We ran PET-OMAD-S (machine-learned potential) on HfTa$_2$Nb$_2$C$_5$ (P1, No. 1) (Cm order) and found that its atomic volume is 11.2 Å^3/atom.
When NbHfGa$_6$ (C2/m, No. 12) is calculated with DFT (PBE), the theoretical E$_{gap}$ is 0.00 eV.
We ran DFT (PBEsol) on AgInO$_3$ (R3m, No. 160) and found that its atomic volume is 12.8 Å^3/atom.
We ran LDA (VWN) on GaSb (I4mm, No. 107) (at 1.5 GPa) and found that its Fermi-level density of states is 0.577 states/eV per atom and its Fermi velocity averaged over the Fermi surface is 8.016 10⁵ m/s.
When Li$_2$N$_2$S$_3$O$_3$ (C2, No. 5) (+1% uniaxial strain along [100]) is calculated with PET-OMat-S (machine-learned potential), the energy difference ΔE with respect to the unstrained lattice is 0.147 meV/atom and the uniaxial stress (tension positive) is 0.297 GPa.
We ran DFT (PBEsol) on TiMo$_3$CN$_3$ (P3m1, No. 156) (+1.6% biaxial strain in the (0001) plane, other dimensions held) and found that its theoretical E$_{gap}$ is 0.00 eV.
When NiZnTi$_2$O$_6$ (R3, No. 146) (-3% uniaxial strain along [1-100]) is calculated with DFT (PBEsol) (remark: doubtful), the effective mass of electrons is 2.52 m₀.
When HfPtS$_4$ (P2/m, No. 10) (-1% uniaxial strain along [100]) is calculated with PBE+D3(BJ), the energy difference ΔE with respect to the unstrained lattice is 0.300 meV/atom and the uniaxial stress (tension positive) is -0.396 GPa.
We ran DFT (PBE) on a two-dimensional crystal of SnPtS$_4$ and found that its ionisation energy is 6.06 eV.
When CoPt2NiSi4 (Pm) (-2% biaxial strain in the (010) plane) is calculated with r2SCAN meta-GGA, the atomic volume is 13.2 Å^3/atom.
When MoW$_3$ (Ama2, No. 40) is calculated with r2SCAN meta-GGA, the atomic volume is 16.1 Å^3/atom.
We ran PBE+D3(BJ) on Ta2WMoSe8 (P3m1) (-1.5% uniaxial strain along [11-20]) and found that its mean ε$_{trans}$ is 0.256 %.
When CuPt-ordered Ga$_2$PAs (R3m, No. 160) (-1.5% biaxial strain in the (11-20) plane) is calculated with DFT (PBEsol), the strain perpendicular to the (11$\bar{2}$0) plane is 0.884 %.
When Li$_7$TaO$_6$ (R3, No. 146) is calculated with DFT (PBE) (remark: doubtful), the effective mass of electrons is 2.40 m₀.
We ran PET-OMAD-S+D3(BJ) (machine-learned potential) on BiAsSb$_6$Se$_{12}$ (Pm, No. 6) and found that its atomic volume is 24.6 Å^3/atom.
When ZrSiN2O (Cc) is calculated with SevenNet-l3i5 (machine-learned potential), the atomic volume is 15.7 Å^3/atom.
When Sr$_2$CuO$_3$ (Immm, No. 71) (+0.75% uniaxial strain along [010]) is calculated with PBEsol+U, the DOS within ~0.2 eV of E$_F$ is 0.120 states/eV per atom.
When Ag2Ni3SbO8 (R-3m) is calculated with CHGNet 0.3.0 (machine-learned potential), the lowest zone-center optical phonon frequency (negative if imaginary) is -333.9 cm-1.
We ran rigid-ion Morse (force field) on BaSrZr$_2$O$_6$ (Amm2, No. 38) (remark: doubtful) and found that its lowest zone-center optical phonon frequency (negative if imaginary) is 75.84 cm-1.
When perovskite MgCNi$_3$ is calculated with DFT (PBEsol), the E$_{form}$ is -0.17 eV per atom.
We ran DFT (PBEsol) on SnGe$_3$Si$_2$N$_8$ (Pm, No. 6) and found that its E$_{form}$ is -0.39 eV per atom.
When ScZrRu$_3$Ni$_3$ (P$\bar{4}$m2, No. 115) (-0.8% uniaxial strain along [110]) is calculated with DFT (PBEsol), the DOS within ~0.2 eV of E$_F$ is 1.021 states/eV per atom, the energy difference ΔE with respect to the unstrained lattice is 0.713 meV/atom and the uniaxial stress (tension positive) is -1.833 GPa.
We ran DFT (PBEsol) on BiFeO$_3$ (R3c, No. 161) (at 5 GPa) and found that its unit cell dimension a is 5.498 Å, its c-axis lattice parameter is 13.31 Å, its mass per unit volume is 8.941 g cm⁻³ and its mean nearest-neighbour distance is 2.000 Å. When BiFeO3 (R3c) at ambient pressure is measured, the density is 8.39 g/cm³ (polycrystal, X-ray). When BiFeO3 (rhombohedrally distorted perovskite, R3c) at ambient pressure is measured, a = 5.579, c = 13.869 Å (ceramic, 298 K).
We ran TPSS on InAlO$_3$ (R32, No. 155) and found that its effective mass of electrons is 0.25 m₀.
We ran PBE+D3(BJ) on AlB$_5$As$_6$ (P$\bar{6}$m2, No. 187) and found that its lowest zone-center optical phonon frequency (negative if imaginary) is -325.0 cm-1.
When Ta$_2$O$_5$ (Pmmn, No. 59) (-1.5% biaxial strain in the (001) plane, other dimensions held) is calculated with HSE06@PBE, the theoretical E$_{gap}$ is 4.19 eV. In experiments on unstrained Ta2O5 (Amm2), the band gap is 4.0 eV (powder, diffuse reflectance).
We ran DFT (PBEsol) on Mn$_2$AuZn (P4/mmm, No. 123) (+2% uniaxial strain along [110]) and found that its mean ε$_{trans}$ is -0.529 %.
When Sr$_2$PbTi$_3$O$_9$ (P4/mmm, No. 123) is calculated with r2SCAN meta-GGA (remark: doubtful), the hole eff. mass (directional harmonic avg.) is 1.431 m₀.
When FeB-type TiSi (Pnma, No. 62) (-3% uniaxial strain along [100]) is calculated with DFT-LDA, the unit cell dimension a is 6.215 Å, the b lattice parameter is 3.639 Å, the c-axis lattice parameter is 4.957 Å, the mass per unit volume is 4.500 g cm⁻³, the mean nearest-neighbour distance is 2.457 Å and the shortest bond length from Ti to its first coordination sphere is 2.527 Å. In experiments on TiSi (Pnma), a = 6.55, b = 3.64, c = 4.99 Å (published cell of synthetic TiSi, on the paper's own axes). In experiments on unstrained TiSi (Pnma), the density is 4.21 g/cm³ (X-ray).
We ran DFT (PBE) on Tl$_3$Al (P$\bar{6}$m2, No. 187) (at 2 GPa) and found that its atomic volume is 26.5 Å^3/atom.
We ran r2SCAN meta-GGA on Ge$_3$Sn (P2$_1$/m, No. 11) and found that its avg. NN distance at the Sn site (4 neighbors) is 2.664 Å.
When CdMg$_3$O$_4$ (Cm, No. 8) is calculated with DFT (PBE), the mass per unit volume is 3.887 g cm⁻³, the mean nearest-neighbour distance is 2.016 Å, the unit cell dimension a is 12.22 Å, the b lattice parameter is 3.373 Å, the c-axis lattice parameter is 5.872 Å and the cell angle beta (conventional cell) is 118.4 deg.